Calculated properties

DFT (r2SCAN) predicts that ordered Sn0.25Si0.75 [No. 12] has a mean atomic volume of 23.4 A^3/atom.

vdW-DF2 gives Y4Au3Li [No. 123] a mean atomic volume of 24.6 A^3/atom.

WC predicts that ordered BaZn0.5Cd0.5 [No. 123] has a mean atomic volume of 33.7 A^3/atom.

r2SCAN+rVV10 gives KYIn2I3Cl3 [No. 1] a mean atomic volume of 36.9 A^3/atom.

DFT (r2SCAN) gives Sn3Ge8Pb [No. 156] ((11-20)-plane biaxial strain: -2.25%) a mean atomic volume of 26.4 A^3/atom.

MACE-MPA-0 (machine-learned potential) predicts that HfV2C [No. 65] has a mean atomic volume of 13.9 A^3/atom.

DFT-PBEsol gives ordered AlAs0.5Sb0.5 [No. 160] a mean atomic volume of 25.9 A^3/atom.

DFT (r2SCAN) predicts that monoclinic HfO2 has a mean atomic volume of 11.4 A^3/atom. When HfO2 (P21/c) is measured, the volume is 11.53 Å³/atom (diffraction).